| Compound | Symmetry | Method | Volume [A^3/atom] | lab value |
|---|---|---|---|---|
| tetragonal KLaSe$_{4}$ | P4/nbm | r2SCAN | 29 | - |
| Ca2NiAl4Sn2 | I4/mmm | r2SCAN | 21 | - |
| orthorhombic Sc$_{5}$Sn | Cmmm | r2SCAN | 24 | - |
| orthorhombic PbScTi$_{2}$ | Cmcm | PBEsol | 20 | - |
| IrSb | P63/mmc | r2SCAN | 20 | - |
| rhombohedral InMg$_{2}$O$_{6}$Ta | R3 | HSE06 | 11 | - |
| Ge2Se3 | R-3m | vdW-DF-cx | 22 | - |
| monoclinic BiCaSe$_{4}$Y | P2/m | HSEsol | 28 | - |
| rhombohedral In$_{3}$ScTe$_{6}$ | R3 | r2SCAN+rVV10 | 32 | - |
| orthorhombic O$_{48}$Rh$_{16}$SeW$_{7}$ | Fmmm | r2SCAN | 11 | - |
| triclinic Cu$_{3}$MoP$_{12}$Si$_{8}$ | P1 | r2SCAN | 18 | - |
| tetragonal F$_{7}$K$_{3}$Zn$_{2}$ | I4/mmm | r2SCAN+rVV10 | 14 | volume = 14.60 Å³/atom (diffraction) |
| wurtzite-stannite CdCu$_{2}$GeS$_{4}$ | Pmn2$_{1}$ | r2SCAN | 20 | volume = 19.85 Å³/atom (diffraction) |
| monoclinic AgAl$_{3}$As$_{2}$Te$_{2}$ | Pm | r2SCAN+rVV10 | 26 | - |
| tetragonal BaLa$_{2}$MnO$_{5}$ | P4/mbm | r2SCAN | 15 | - |
| hexagonal Al$_{2}$C | P6$_{3}$/mmc | r2SCAN | 13 | - |